Calculated properties

Q: What does GFN1-xTB (tight binding) give for Mo2S3Se (R3m) (remark: doubtful: it relaxed to a cell whose proportions differ from the given one's by over 8%)?
A: The volume is 18 Å³/atom.

Task: estimate the r2SCAN+D3(BJ) result for F (R-3m) (at 4 GPa) (remark: doubtful: two programs disagree under rVV10).
Answer: volume 11 Å³/atom

Task: estimate the HSE12s result for AlB2 (P6/mmm) (+1% uniaxial strain parallel to [11-20]).
Answer: volume 8 Å³/atom

Q: What does r2SCAN-L give for K4NbO12Ta3 (Im-3m)?
A: The volume is 13 Å³/atom.

Task: estimate the PET-OMAD-S (machine-learned potential) result for RhTi8 (I4/mmm) (at 12 GPa).
Answer: volume 14 Å³/atom

Q: What does r2SCAN+rVV10 give for MnPd3 (P63/mmc)?
A: The volume is 15 Å³/atom.
Measurements on MnPd3 (I4/mmm) find a volume of 14.83 Å³/atom (diffraction).

Q: What does HISS give for NbP2 (C2/m)?
A: The volume is 16 Å³/atom.

Task: estimate the HSE06 result for Hg2MgSTe2 (I-4m2) (-1% (110) biaxial strain).
Answer: volume 31 Å³/atom

Task: estimate the PBEsol result for Ba2IrPtSb2 (P-6m2).
Answer: volume 29 Å³/atom

Q: What does HSE06+D3 give for Al2Se5 (C2/m) (at 4.5 GPa)?
A: The volume is 22 Å³/atom.

Q: What does PBEsol give for BiNa2Rb (Pmmn)?
A: The volume is 37 Å³/atom.

Q: What does MACE-MPA-0 (machine-learned potential) give for CoMn4Ni15 (P4/mmm)?
A: The volume is 11 Å³/atom.

Q: What does vdW-DF-cx give for In3Pt2 (P-3m1) (-3% uniaxial strain parallel to [0001])?
A: The volume is 20 Å³/atom.

Q: What does r2SCAN give for CGaTaZr (P63mc)?
A: The volume is 15 Å³/atom.

Q: What does HISS give for N8Ti3Y5 (R-3m) (-0.8% uniaxial strain parallel to [1-100])?
A: The volume is 12 Å³/atom.

Task: estimate the r2SCAN result for Bi4Br3Ca4IO8 (Cm).
Answer: volume 20 Å³/atom